DFT results

| Formula | Symmetry | System | Method | Remark | Result | observed |
|---|---|---|---|---|---|---|
| alpha-AgVO<sub>3</sub> | C2/c | - | r²SCAN+rVV10 | - | total magnetic moment per atom 0.00 μ_B/atom | - |
| La<sub>2</sub>Ge<sub>2</sub>VN<sub>5</sub> | P-4 | - | r²SCAN | - | formation energy from the elements -1.01 eV per atom | - |
| Cd4MnFe4Al6S20 | C2 | - | r²SCAN | - | cell volume per atom 22.5 A^3/atom | - |
| MgMn<sub>2</sub>Te<sub>3</sub> | I-4m2 | - | r²SCAN+rVV10 | - | highest magnetic moment on any atom 4.35 Bohr magnetons; magnetic polarization J 0.00 T; energy advantage of parallel spin alignment over the best alternative arrangement -82 meV per magnetic atom | - |
| NaNi<sub>3</sub>O<sub>6</sub> | Cm | - | r²SCAN+U+rVV10 | - | bulk elastic modulus 78 GPa | - |
| BaMn3S4 | Pma2 | - | r²SCAN | - | D<sub>calc</sub> 3.53 g/cm3; E<sub>coh</sub> 4.35 eV per atom | - |
| GaMoTe2 | F-43m | - | r²SCAN+rVV10 | - | cell volume per atom 34.9 A^3/atom | - |
| Tl<sub>3</sub>SrBiTe<sub>4</sub> | Cm | - | r²SCAN+rVV10 | - | formation energy from the elements -0.63 eV per atom | - |
| GaAlB<sub>2</sub>O<sub>6</sub> | C2/c | - | DD-RSH-CAM with spin-orbit coupling | - | calculated energy by which the lowest direct gap exceeds the band gap with the DD-RSH-CAM functional 0.23 eV | - |
| AlTiSe3 | P21/m | - | r²SCAN+rVV10 | - | D<sub>calc</sub> 4.52 g/cm3 | - |
| Ca<sub>3</sub>MnN<sub>3</sub> | P6<sub>3</sub>/m | - | r²SCAN | - | formation energy from the elements -1.02 eV per atom | - |
| CrMoO3 | R-3 | (10-14) surface | r²SCAN+U | - | specific surface energy 2.03 J/m^2 | - |
| IrO(AsO<sub>4</sub>) | Pnna | - | r²SCAN+rVV10 | - | calculated minimum direct band gap 0.14 eV | - |
| Ba<sub>2</sub>Sr<sub>6</sub>Ti<sub>5</sub>Re<sub>3</sub>O<sub>24</sub> | C2/m | - | r²SCAN+U | - | cell volume per atom 12.4 A^3/atom | - |
| Ni<sub>3</sub>(PO<sub>4</sub>)<sub>2</sub> | P2<sub>1</sub>/c | - | r²SCAN+U | - | D<sub>calc</sub> 3.93 g/cm3; energy above the convex hull of competing phases 25 meV atom⁻¹ | - |
| V<sub>2</sub>O<sub>5</sub> | P2<sub>1</sub>/m | - | r²SCAN+rVV10 | - | shear modulus G 37 GPa; Young's modulus 93 GPa | - |
| Hg<sub>2</sub>Te | Cmcm | compare: mixture | BEEF-vdW | relaxed again to a b axis 22% longer than its try's | E<sub>f</sub> (BEEF-vdW) 0.099 eV per atom; BEEF-vdW ensemble standard deviation of the formation energy 0.127 eV per atom; ensemble uncertainty of the reaction energy for formation from the competing phases 57 meV atom⁻¹; fraction of the ensemble in which it is lower in energy than the mixture of competing phases 2 % | - |
| Zr<sub>4</sub>Fe<sub>7</sub>Co | P-3m1 | - | r²SCAN | - | shear modulus G 76 GPa; Young's modulus 192 GPa | - |
| Cu<sub>6</sub>Sn<sub>5</sub>O<sub>16</sub> | P-1 | - | r²SCAN+rVV10 | - | cell volume per atom 11.2 A^3/atom | - |
| YRhSb | Pnma | - | r²SCAN | - | total magnetic moment per atom 0.00 μ_B/atom | - |
| (100)-oriented Mn<sub>2</sub>RhPt surface | I4/mmm | - | r²SCAN | - | specific surface energy 2.11 J/m^2 | - |
| columbite-type NiV<sub>2</sub>O<sub>6</sub> | Pbcn | - | r²SCAN+U | - | degree of spin polarisation of a current flowing in the best direction 0.00 %; largest altermagnetic splitting between spin-up and spin-down bands 0.00 eV; average AM spin splitting 0.000 eV; altermagnetic (AM) stabilisation energy ΔE = min(E<sub>non</sub>-AM) − min(E<sub>AM</sub>) -0.2 meV per magnetic atom | - |
| (106)-oriented CuZnGaS<sub>3</sub> surface | I2<sub>1</sub>2<sub>1</sub>2<sub>1</sub> | - | r²SCAN | - | specific surface energy 0.58 J/m^2 | - |
| VMoO<sub>3</sub> | R3c | - | r²SCAN+U | - | highest magnetic moment on any atom 1.63 Bohr magnetons; magnetic polarization J 0.00 T; energy advantage of parallel spin alignment over the best alternative arrangement -93 meV per magnetic atom | - |
| WMo2N3 | P-62m | - | r²SCAN | - | cell volume per atom 10.1 A^3/atom | - |
| Ag2PtMoTe6 | P21/m | - | r²SCAN+rVV10 | - | total magnetic moment per atom 0.00 μ_B/atom | - |
| Nb<sub>4</sub>Mn<sub>5</sub>Ge<sub>3</sub> | C2/m | - | r²SCAN | - | bulk elastic modulus 137 GPa | - |
| Mn4OsIr2Ga | I4/mmm | - | r²SCAN | - | highest magnetic moment on any atom 3.52 Bohr magnetons; magnetic polarization J 0.00 T; unsigned degree of spin polarisation at E<sub>F</sub> 0.00 %; energy advantage of parallel spin alignment over the best alternative arrangement -166 meV per magnetic atom | - |
| CuSiO<sub>3</sub> | Pmma | - | r²SCAN+U | - | cell volume per atom 11.6 A^3/atom | CuSiO3 (R-3): volume 15.50 Å³/atom (diffraction) |
| YBiO4 | P21/c | - | r²SCAN | - | D<sub>calc</sub> 7.59 g/cm3; E<sub>coh</sub> 5.13 eV per atom | - |
| Cu<sub>3</sub>MnRh<sub>4</sub>O<sub>9</sub> | P-6m2 | - | r²SCAN+U | - | D<sub>calc</sub> 6.80 g/cm3; energy above the convex hull of competing phases 27 meV atom⁻¹ | - |
| SrCdAlF<sub>7</sub> | C2/m | - | r²SCAN | - | D<sub>calc</sub> 4.76 g/cm3; energy above the convex hull of competing phases 15 meV atom⁻¹; E<sub>coh</sub> 4.83 eV per atom | - |